Computed values

| formula | space group | case | theory | remark | volume [Å³/atom] | experiment |
|---|---|---|---|---|---|---|
| CrFeO3 | R32 | +2.25% biaxial strain in the (11-20) plane | DFT-PBE | - | 10 | - |
| InSb | C2/m, no. 12 | - | DFT (LDA) | - | 26 | InSb (F-43m): volume 33.85 Å³/atom (diffraction) |
| ZnBaOS | Cmcm, no. 63 | - | DFT-PBEsol | - | 19 | volume 19.47 Å³/atom (240 K, diffraction) |
| SnWO5 | Pm | - | DFT-PBE | - | 14 | - |
| Fe₂Mn | Fmmm, no. 69 | (010) in-plane biaxial strain of +1.6% | DFT-PBE | - | 11 | - |
| ZnK₆Te₄ | P6₃mc, no. 186 | (0001) in-plane biaxial strain of +1% | PET-MAD-S 1.6 (machine-learned potential) | - | 39 | - |
| AlGa₂P₂As | P3m1, no. 156 | - | GFN1-xTB (tight binding) | - | 22 | - |
| tetragonal ZrO₂ | - | (001) in-plane biaxial strain of +2.4% | DFT-PBE | - | 12 | unstrained ZrO2 (P42/nmc): volume 11.16 Å³/atom (diffraction) |
| Co | Fm-3m | started as Fmmm | DFT-PBEsol | - | 10 | volume 11.17 Å³/atom (diffraction) |
| FeMnO₂ | I4₁/amd, no. 141 | - | MACE-MPA-0 (machine-learned potential) | doubtful: it relaxed to a cell whose proportions differ from the given one's by over 8% | 11 | - |
| ZrMoN₂ | Pnnm, no. 58 | - | PET-MAD-S 1.6 (machine-learned potential) | - | 11 | - |
| Co₄IrNb₃B₂ | P4/mbm, no. 127 | - | DFT-PBE | - | 12 | - |
| AlV₆SiC₄ | P6̄m2, no. 187 | - | PET-OMat-S (machine-learned potential) | - | 11 | - |
| MoW | Cmmm, no. 65 | - | DFT-PBE | - | 16 | - |
| CdCO | I2₁2₁2₁, no. 24 | (001) in-plane biaxial strain of +2% | DFT-PBEsol | - | 18 | - |
| NbTaO₅ | Pm, no. 6 | (001) in-plane biaxial strain of -0.8% | DFT-PBEsol | - | 14 | - |
| Mo₂CrTiN₄ | P3m1, no. 156 | under 2.5 GPa pressure | PET-OMat-S (machine-learned potential) | - | 10 | - |
| Zn₇MgO₈ | Pm, no. 6 | (010) in-plane biaxial strain of -1.6% | rigid-ion Morse (force field) | - | 12 | - |
| SnTiCu | P6₃mc, no. 186 | - | PET-OMat-S (machine-learned potential) | - | 17 | - |
| Al₃CuCoRu | Amm2, no. 38 | [100] axis strained uniaxially by -2.4% | DFT-PBE | - | 13 | - |
| AlGa₃O₆ | Cm, no. 8 | (001) in-plane biaxial strain of +0.8% | DFT-PBEsol | - | 10 | - |
| hawleyite (CdS) | - | (001) in-plane biaxial strain of -0.5% | r2SCAN+D3(BJ) | - | 25 | unstrained CdS (F-43m): volume 24.81 Å³/atom (diffraction) |
| GdYN2 | P-6m2 | at 5 GPa | DFT-PBEsol | - | 17 | - |
| NbZnLaSrO₆ | F4̄3m, no. 216 | - | PBEsol+U | - | 13 | - |
| TlLi₃Te₃ | Pm3̄m, no. 221 | - | DFT-PBE | - | 31 | - |
| SnGeSi₆ | P4̄2m, no. 111 | under 6 GPa pressure | DFT-PBEsol | - | 21 | - |
| ZnSiN₂ | P6̄m2, no. 187 | under 12 GPa pressure | r2SCAN+D3(BJ) | - | 10 | - |
| TaSnS4 | Cmmm | - | MACE-MPA-0 (machine-learned potential) | doubtful: it relaxed to a cell whose proportions differ from the given one's by over 8% | 23 | - |
| Cu3Sb2P4 | P-43m | - | DFT-PBEsol | - | 21 | - |
| TlSe-type InTe | - | - | revPBE | - | 36 | InTe (Fm-3m): volume 29.22 Å³/atom (diffraction) |
| Cd2SeTe | P-4m2 | - | DFT-PBE | - | 33 | - |
| BiTlSe₂ | R3̄m, no. 166 | - | SevenNet-l3i5 (machine-learned potential) | - | 31 | - |